[r²SCAN] InPdNiMg in F-43m: density = 8.12 g/cm3, atomisation energy per atom = 3.63 eV/atom, D(E_F) = 0.47 per eV per atom
[r²SCAN] CaSnSe2 in R-3m: net spin moment = 0.00 Bohr magnetons per atom
[r²SCAN+rVV10] AgYBaTe3 in Cmcm: density = 6.19 g/cm3, formation energy with respect to competing phases = -32 meV/atom, atomisation energy per atom = 4.37 eV/atom
[r²SCAN+U] Ti2SiO5 in I41/amd: density = 3.60 g/cm3, formation energy with respect to competing phases = -26 meV/atom
[r²SCAN+U+rVV10] SrMn2O4 in Ama2: largest site-resolved magnetic moment = 3.29 μ_B, μ_0M_s = 0.00 T, magnetic energy difference ΔE = E_other − E_FM (lowest-energy other order) = -18.9 meV per magnetic atom
[GGA-PBE] PtNiCo2N in P4/mmm: largest site-resolved magnetic moment = 1.45 μ_B, μ_0M_s = 0.84 T, magnitude of the spin polarisation P at the Fermi energy = 69 %, magnetic energy difference ΔE = E_other − E_FM (lowest-energy other order) = 45 meV per magnetic atom
[r²SCAN] NiSb2 in I4/mcm: ΔE_f = 0.16 eV/atom [measured: NiSb2 (ε, Pnnm): formation enthalpy = -74.1 kJ/mol]
[r²SCAN] CsPb3 in Fm-3m: density = 6.38 g/cm3, formation energy with respect to competing phases = 94 meV/atom, atomisation energy per atom = 2.46 eV/atom
[r²SCAN] InPd5As in P4/mmm: bulk modulus B = 161 GPa
[GGA-PBE] Rb2CoS2 in Ibam: net spin moment = 0.00 Bohr magnetons per atom
[r²SCAN+U+rVV10] manganese dibromide in P4_2/nmc: theoretical direct band gap = 4.04 eV [measured: MnBr2 (P-3m1): band gap = 5.1 eV (film, 2 layers, 1.7 K, scanning tunnelling spectroscopy)]
[GGA-PBE] BeZrSi2 in P4/nmm: bulk modulus B = 125 GPa